DFT results

We ran LDA on AgCuCo (I4mm) (at 8 GPa) and found that its net moment is 0.52 μB/atom.

When AlCo3 (Pm-3m) is calculated with PBEsol, the net moment is 0.95 μB/atom.

When MoMgF6 (Fm-3m) is calculated with LDA+U, the net moment is 0.25 μB/atom.

We ran PBEsol on GaZnPdIr2FeTi2 (I2_12_12_1) (+2.4% uniaxial strain along [100], other dimensions held) and found that its net moment is 0.04 μB/atom.

When FeTe (P6_3/mmc) is calculated with r2SCAN, the net moment is 1.40 μB/atom.

We ran LDA on PtCo2 (Cmcm) (spins parallel) and found that its net moment is 1.23 μB/atom.

We ran HSE12 on CrSI (Pmmn) and found that its net moment is 1.00 μB/atom.

When Pt3Co (Pm-3m) (spins up-up-down-down) is calculated with AM05, the net moment is 0.00 μB/atom. Measurements on Co0.25Pt0.75 (Pm-3m) find a saturation moment per atom of 0.7 μB.

When CoCaSb2 (P4/nmm) (at 6 GPa) is calculated with LDA, the net moment is 0.13 μB/atom.

We ran PBEsol on Co4MnVS8 (R3m) (remark: doubtful) and found that its net moment is 0.07 μB/atom.

When Fe2CuIO6 (R3) is calculated with PBEsol (remark: not the ground state), the net moment is 1.00 μB/atom.

We ran LDA on VZr2S4Se2 (P3m1) (at 6 GPa) and found that its net moment is 0.05 μB/atom.

When Ca2CrO4 (I4/mmm) is calculated with r2SCAN+SOC, the net moment is 0.29 μB/atom.

When PuNTe (P4/nmm) is calculated with PBEsol, the net moment is 1.16 μB/atom.

We ran PBEsol on GaFe6Ge (P-6m2) (-3% biaxial strain in the (0001) plane) and found that its net moment is 1.47 μB/atom.

We ran r2SCANh on HoSCl (Pmmn) (at 8 GPa) and found that its net moment is 1.33 μB/atom.

When Ni3CoFe (Imm2) is calculated with PBEsol, the net moment is 1.22 μB/atom.

When GaCo6MgC2 (Fm-3m) (+3% uniaxial strain along [111], other dimensions held) is calculated with r2SCAN, the net moment is 0.55 μB/atom.

When FeLuSr2O6 (Fm-3m) (-2% biaxial strain in the (001) plane) is calculated with HSE06 (remark: not the ground state), the net moment is 0.30 μB/atom.

When Ni2MnHf2 (Immm) is calculated with r2SCAN, the net moment is 0.68 μB/atom.

When GaRuU (P-62m) (+2.25% uniaxial strain along [0001], other dimensions held) is calculated with r2SCAN, the net moment is 0.66 μB/atom.

We ran PBEsol+SOC on Ga2PdMn (P4/mmm) (remark: not the ground state) and found that its net moment is 0.51 μB/atom.

When Pt6Ni2Co3Rh (I4/mmm) is calculated with r2SCAN, the net moment is 0.96 μB/atom.

We ran LDA on NiCoFe6 (P-6m2) and found that its net moment is 2.13 μB/atom.